First-principles data

With r²SCAN, we obtain for orthorhombic BaAg2Ge2 [#69] an average volume per atom of 23.0 Å^3/atom. When BaAg2Ge2 (I4/mmm) is measured, the volume is 22.42 Å³/atom (diffraction).